Simulation summary

According to r²SCAN, ZnCr2F6 (No. 14) has a mean atomic volume of 12.4 Å^3/atom.
According to r2SCAN+rVV10, TlPb3Cl9 (No. 221) has a net magnetization of 0.00 μB/atom.
According to r2SCAN+rVV10, Ag2PdBr6 (No. 162) has a mean atomic volume of 25.2 Å^3/atom.
According to HSE, RbPF6 (Fm-3m) has a theoretical direct gap E_g^dir of 9.31 eV.
According to GGA-PBE, Li2BaCl4 (No. 121) (compare: mixture) has a PBE-optimized volume of 26.05 Å^3/atom and a formation energy (DFT-PBE) of -2.050 eV per atom.
According to r2SCAN+D3, K3VO4 (No. 121) has a net magnetization of 0.00 μB/atom.
According to r²SCAN, LiTh6Pt3 (No. 186) (non-spin-polarized) has a mean atomic volume of 27.9 Å^3/atom.
At the the learned potential PET-OMATPES, at its own relaxed structure and not DFT's level, MnBe2P2 (P-4m2) shows a MLIP-relaxed volume of 15.59 Å^3/atom, an energy of formation ΔE_f from a machine-learned interatomic potential of -0.379 eV per atom and a machine-learning force field (MLFF) energy above rival phases of 58 meV per atom.
According to r2SCAN+rVV10, ReBr2Cl2 (No. 43) has a theoretical density of 5.47 g/cm³, an energy relative to competing phases of 42 meV per atom and a cohesive energy of 3.32 eV per atom.
At the GGA-PBE level, Cs2NaVO4 (No. 11) shows an E_form of -2.19 eV per atom.
According to r2SCAN+rVV10, BiPdO2Br (No. 107) has a net magnetization of 0.00 μB/atom.
In experiments on Sr2NI (R-3m), the volume is 26.83 Å³/atom (diffraction). According to r2SCAN+rVV10, Sr2NI (R-3m) (no spin) has a mean atomic volume of 26.6 Å^3/atom.
In experiments on CrF3 (R-3c), the formation enthalpy is -265.2 kcal/mol, or -2.875 eV/atom (298 K). According to r2SCAN+U+rVV10, CrF3 (I4132) has an E_form of -2.91 eV per atom.
According to r2SCAN+U, ZnCr2O7 (No. 82) has an E_form of -1.55 eV per atom.
At the r²SCAN level, Y2O2(CN2) (P-3m1) shows a theoretical density of 4.26 g/cm³, an energy relative to competing phases of -66 meV per atom and a cohesive energy of 6.84 eV per atom.
In experiments on BiSe (P-3m1), the density is 8.31 g/cm³ (nevskite, from X-ray cell). According to GGA-PBE, nevskite (BiSe) has a theoretical density of 7.45 g/cm³, an energy relative to competing phases of 5 meV per atom, a cohesive energy of 2.90 eV per atom and an electronic DOS g(E_F) of 0.06 per eV per atom.
At the a learned potential, on a structure that the potential relaxed and DFT didn't level, AgZnF4 (No. 12) shows a V_MLIP (MLIP-relaxed geometry, not DFT-relaxed) of 14.54 Å^3/atom, a formation energy from a machine-learning potential on its own relaxed structure without DFT relaxation of -1.787 eV per atom and a MLIP energy above competing phases (MLIP-relaxed structure, no DFT relaxation) of 86 meV per atom.
Experimentally, CaZnF4 (I41/a) has a volume of 13.00 Å³/atom (diffraction). At the HSE level, scheelite-type CaZnF4 shows a mean atomic volume of 13.0 Å^3/atom.
At the r²SCAN level, LiSrVO4 (No. 12) shows an E_form of -2.85 eV per atom.
According to GGA-PBE, Li3La3Bi4 (No. 220) has an E_form of -0.75 eV per atom.
At the GGA-PBE level, Lu3Se4Cl (No. 9) shows an E_form of -1.82 eV per atom.
According to r²SCAN, ordered Mg0.5Zn0.5Rh (No. 225) has a mean atomic volume of 13.9 Å^3/atom.
According to r2SCAN+rVV10, Pb2TeBr2 (No. 164) has an E_form of -0.79 eV per atom.
According to r²SCAN, SrReOF4 (No. 15) has a net magnetization of 0.00 μB/atom.